B2 PdTi (Pm-3m) by PET-OMat-S (machine-learned potential) (remark: without LO-TO splitting) → top optical phonon 166 cm⁻¹
B4 magnesium sulphide by PBE (remark: without LO-TO splitting) → top optical phonon 328 cm⁻¹ [observed: MgS (Fm-3m): highest zone-centre phonon = 240 cm⁻¹ (infrared spectroscopy)]
B2 ruthenium aluminide by PBE (remark: without LO-TO splitting) → top optical phonon 311 cm⁻¹
rhombohedral Ge3 N8 Zr3 (R3) by PET-OMat-S (machine-learned potential) (remark: without LO-TO splitting) → top optical phonon 790 cm⁻¹